Computed values

r2SCAN+rVV10 run on K2PtAt6 (I4/mmm) finished: volume per atom = 40 Å3/atom
r2SCAN+rVV10 run on Pd2TeI2 (Cccm) finished: volume per atom = 31 Å3/atom
r2SCAN+rVV10 run on NaAgMgTe2 (Pmc21) finished: volume per atom = 29 Å3/atom
r2SCAN+rVV10 run on phenakite-type LiZnPO4 finished: volume per atom = 12 Å3/atom; vs experiment: volume = 11.61 Å³/atom (293 K, diffraction)
r2SCAN+rVV10 run on RbMgHF2 (P63/mmc) finished: volume per atom = 14 Å3/atom
r2SCAN+rVV10 run on HgGeSe3 (C222_1) finished: volume per atom = 28 Å3/atom
r²SCAN run on perovskite ErScO3 finished: volume per atom = 12 Å3/atom
r²SCAN run on Zr3Os2Pt (P-3m1) finished: volume per atom = 18 Å3/atom